Simulation summary

Compound	Space group	Case	expt.	Theory	Remark	Result
ordered AlP0.5Sb0.5	P-4m2	neutral aluminum-on-antimony antisite defect, 32-atom simulation cell, with respect to the elemental phases	-	LDA	doubtful: it includes the strain energy of another functional's geometry	defect formation energy 2.52 eV
Na2Se3	Cmc21	-	-	r²SCAN	doubtful	electron band mass 0.41 m_e
ordered Ge0.125Si0.875	R3	bismuth-for-germanium substitution, site fraction 1/4	-	SevenNet-l3i5 (machine-learned potential)	-	energy of substitution 0.95 eV
ordered MoSe0.5Te1.5	P21/m	-	-	rev-vdW-DF2	-	average layer spacing d_avg 7.005 Å
In5GaN6(10-10) surface	P31m	10.4 Å thick film	-	r²SCAN	-	surface energy per unit area 1.56 J m-2
Bi2Sb2SeTe5	P2/m	-	-	PET-OMat-S+D3(BJ) (machine-learned potential)	without LO-TO splitting	ω_max(Γ) 160 cm^-1
FeCoP(001) surface	Pnma	6.5 Å thick film	-	PBEsol	-	surface energy per unit area 2.42 J m-2
CdNiO2	-	sheet	-	PBE	doubtful: the cell and its end members may not have kept one structure	ΔE_mix vs. isostructural 2D NiO and 2D CdO 227.9 meV/atom
willemite-II Si3N4	-	neutral nitrogen vacancy, calculated in a cell of 28 atoms	-	mBJ	-	M_tot per cell 1 μ_B; highest spin moment of any atom 0.103 μ_B
InGaSe3	R3m	-	-	PBE+D3(BJ)	-	softest optical mode frequency at q = 0 (negative if unstable) 31.48 cm^-1
Si2CGe	P63mc	Ga substituting for Si (3-fold site), 6.25% Ga	-	LAK	-	D(E) averaged from about 0.4 eV below to about 0.4 eV above EF 0.115 states/eV per atom
Zn3SeS2	Imm2	-	-	BLYP	-	average volume per atom 22.8 Å³ per atom
FeCo3	Pmmm	(110) surface, 4.0 Å film	-	PBEsol	-	magnetic moment 1.88 μB per atom
ordered GaSb0.75P0.25	P-43m	-	-	PBEsol	-	D(E) averaged from about 0.4 eV below to about 0.4 eV above EF 0.059 states/eV per atom
W2ReMoS7Se	Pm	-	-	PBE+D3(BJ)	-	average volume per atom 17.6 Å³ per atom
ZrSn2S6	C2/m	2D sheet, layer count 1	-	HSE06@PBE	-	CBM depth below vacuum 5.29 eV
delta′-Ti2N(110) surface	-	5.8 Å thick film	-	PBEsol	-	mean distance to the closest neighbouring atom 1.969 Å; geometric slab thickness excluding atomic radii 4.286 Å; min. internuclear distance 1.905 Å
Al5PAs3Sb	Imm2	(010) surface, 4.1 Å film	-	PBE	-	ionisation energy 5.03 eV
ordered In0.5Al0.5N(11-20) surface	P3m1	9.8 Å thick film	In0.5Al0.5N (alloy, wurtzite, P63mc): optical gap 2.56 eV (film, sputtered on sapphire, degenerate n-type 10^20-10^21 cm-3, Burstein-Moss shifted)	PBE0@PBE	-	calculated energy band gap 2.80 eV
BaPb	Cmcm	-	formation enthalpy -150 kJ/mol, or -0.7773 eV/atom	PBEsol	-	formation energy per atom -0.62 eV atom⁻¹
Sc3Al	-	thin film exposing the (111) face, thickness ≈ 10 Å, Mg substituted for the outermost Sc	-	LDA	-	D(E) averaged from about 0.2 eV below to about 0.2 eV above EF 1.024 states/eV per atom
CsPbI2Br perovskite	P4/mmm	-	CsPbI2Br (P21/m): volume 48.16 Å³/atom (295 K, diffraction)	PBE	-	average volume per atom 49.5 Å³ per atom
VNbO4	I-4m2	(100) surface, 5.8 Å film	-	r²SCAN	-	work function 4.22 eV
ordered Sn0.125Ge0.875	Pmm2	antimony-for-tin substitution, site fraction 1/4	-	PBE	doubtful: it includes the strain energy of another functional's geometry	energy of substitution 0.31 eV